DFT results

DFT (PBEsol) predicts that the (11-20) surface plane of ZnHgSe2 (P3m1) (6.2 Å slab) has an IP of 5.72 eV. RPBE predicts that Sc3InAlN5 (I4mm) has a hole effective mass mh* harmonically averaged over directions of 0.348 m_0. DFT (PBE) gives the (100) surface plane of SnTiO4 (Cmmm) (10.0 Å slab) a nearest-neighbor distance averaged over all atoms of 1.954 Å, a separation of the film's two opposite outermost atomic planes of 9.429 Å and a shortest interatomic contact of 1.857 Å. WC gives C substituting for N in gamma-Si3N4 (Fd-3m) (3.12% C) a total magnetic moment per cell of 1 Bohr magnetons and a largest local magnetic moment (spin contribution) of 0.268 Bohr magnetons. DFT (PBEsol) predicts that a two-dimensional crystal of Hf4Se3STe4 (remark: doubtful: it includes the strain energy of another functional's geometry) has a heat of formation of -1.07 eV/atom. DFT (PBEsol) gives a (010) film of IrPt (about 8 Å thick) a unit-cell edge length a of 2.745 Å, a lattice parameter b of 5.487 Å, a nearest-neighbor distance averaged over all atoms of 2.653 Å and a vertical distance between the top and bottom atoms of 5.754 Å. HSE06@PBE gives the (001) surface plane of alpha-caesium perrhenate (7.3 Å slab) a computed VBM–CBM gap of 6.00 eV. DFT (PBEsol) gives the (010) surface plane of NiFeGe2 (Pmn21) (10.9 Å slab) (remark: doubtful) a work function of 4.85 eV. MACE-MPA-0 (machine-learned potential) predicts that the (110) surface plane of B1 scandium(III) nitride (15.8 Å slab) has a γ_surf of 2.55 J/m^2. PBE+D3(BJ) predicts that GaIn2AlTeSe3 (Cm) has a D_calc of 5.085 g cm⁻³, a nearest-neighbor distance averaged over all atoms of 2.590 Å, a unit-cell edge length a of 16.71 Å, a lattice parameter b of 3.968 Å, a lattice parameter c of 6.863 Å and a lattice parameter β (conventional cell) of 97.53 °. HSE06@PBE gives a sheet of Ga2TeSe (P63mc) (1 layer) a computed VBM–CBM gap of 2.00 eV. As measured, GaTe0.5Se0.5 (alloy, monoclinic, C2/m) has a band gap of 1.8 eV (nanostructure, photoluminescence). PBE+D3(BJ) predicts that the (100) surface of K2HgO2 (I4/mmm) (5.8 Å film) has an EA of 2.55 eV. DFT (PBE) predicts that the (110) surface of Ni (Fm-3m) (3.7 Å film) has a magnetic moment of 0.76 μB per atom. r2SCAN meta-GGA predicts that a neutral Zn-site vacancy in zinc silicon nitride (R3m) (28-atom host supercell) has a largest local magnetic moment (spin contribution) of 0.318 Bohr magnetons. HSE06@PBE predicts that the (11-20) surface of InAl2P3 (P3m1) (5.9 Å film) has a computed minimum direct band gap of 1.332 eV. rev-vdW-DF2 gives a two-dimensional crystal of CdCl2-type cobaltous chloride (4-layer-thick film) a largest local magnetic moment (spin contribution) of 2.481 Bohr magnetons. DFT-LDA predicts that a (110) film of GaBi (about 9 Å thick, with P for the outermost Bi) has a work function of 4.98 eV. HSE06+D3(BJ)-ATM gives the (10-10) surface of In6P3SbAs2 (P31m) (19.2 Å film) an EA of 3.95 eV. HSE06 hybrid DFT predicts that a neutral Ge vacancy (site 1 of 3) in Ge3Si5 (Pm) (32-atom cell) (remark: doubtful) has a total magnetic moment per cell of 0.500 Bohr magnetons and a largest local magnetic moment (spin contribution) of 0.200 Bohr magnetons. MACE-MPA-0 (machine-learned potential) gives Ni6AsP2 (P-6) a polycrystalline transverse sound velocity of 2.318 km s⁻¹ and an elastic-constant Debye temperature TD of 345.0 K. rev-vdW-DF2 gives a two-dimensional crystal of HfSSe (C2/m) (2-layer-thick film) a hole effective mass mh* harmonically averaged over directions of 0.191 m_0. DFT (PBE) gives NiZrGe2 (Pmn21) a unit-cell edge length a of 3.944 Å, a lattice parameter b of 6.080 Å, a lattice parameter c of 5.504 Å, a D_calc of 7.427 g cm⁻³, a nearest-neighbor distance averaged over all atoms of 2.505 Å and a shortest interatomic contact of 2.430 Å. PET-OMat-S (machine-learned potential) predicts that the (100) surface plane of BiSr2 (I4/mmm) (5.0 Å slab) has a γ_surf of 0.29 J/m^2. PBE+D3(BJ) predicts that an Y dopant on a Ta site (next to 3 S and 3 Se) in WTaS2Se2 (P3m1) (site fraction 1/6) has an electronic density of states near the Fermi level (within about 0.4 eV) of 0.300 states/eV per atom. r²SCAN+D3(BJ) predicts that the (0001) surface plane of hcp caesium (17.6 Å slab) has an electronic density of states near the Fermi level (within about 0.2 eV) of 1.195 states/eV per atom. HSE03 gives a sheet of Sb2Te3 (Pnma) (1 layer) a computed minimum direct band gap of 1.094 eV. MS2 gives the (100) surface of BaSn (Cmcm) (8.1 Å film) a work function of 3.20 eV. MS2 gives the (001) surface plane of scandium orthoaluminate perovskite (Pnma) (9.9 Å slab) an EA of 2.63 eV. DFT (PBE) predicts that the (010) surface of ZrSn2 (Fddd) (7.3 Å film) has a computed VBM–CBM gap of 0.00 eV. PBE0@PBE predicts that the (010) surface plane of BaNCSCl (P21/m) (6.9 Å slab) has a computed VBM–CBM gap of 5.69 eV. DFT (PBE) predicts that a neutral Ni-on-Hf antisite defect in Ni2PdHfGe2 (P4mm) (24-atom simulation cell, with respect to the elemental phases) (remark: doubtful: it includes the strain energy of another functional's geometry) has an energy of formation of 0.80 eV. Stillinger-Weber (force field) gives the (11-20) surface plane of Cd2HgS2Se (P3m1) (8.4 Å slab) a γ_surf of 0.77 J/m^2.